Simulation summary

trigonal Zr₅WC₃ in #156 | MACE-MPA-0 (machine-learned potential) | volume 16.2 Å³ per atom
In4AlSbP4 in Imm2 | PET-OMAD-S (machine-learned potential) | volume 25.9 Å³ per atom
Ba3NiO4 in R-3c | rigid-ion Morse (force field) | volume 18.9 Å³ per atom
CuAg2C3N3S3 in Cm | HSE06 | volume 21.5 Å³ per atom
tetragonal RbIF in #139 | LDA | volume 27.4 Å³ per atom
tetragonal LaPO₄ in #88 | r2SCAN | volume 12.4 Å³ per atom [lab value: LaPO4 (P21/c): volume 12.79 Å³/atom (diffraction)]
hexagonal Ta₄GaGeC₂ in #187 | PBEsol | volume 14.0 Å³ per atom
orthorhombic NbRuIrCu in #47 | SevenNet-l3i5 (machine-learned potential) (remark: doubtful: it relaxed to a cell whose proportions differ from the given one's by over 8%) | volume 14.7 Å³ per atom
Ba3Sr3B2P2O6 in P-6m2 | r2SCAN | volume 20.8 Å³ per atom
BaCu3O4 in Cmmm | r2SCAN | volume 14.9 Å³ per atom [lab value: volume 14.80 Å³/atom (diffraction)]
cubic Cs₃NaTe in #221 | PET-MAD-S 1.6 (machine-learned potential) | volume 84.3 Å³ per atom
tetragonal Fe₂IrAl₃ in #123 | HSE06 (remark: doubtful) | volume 13.2 Å³ per atom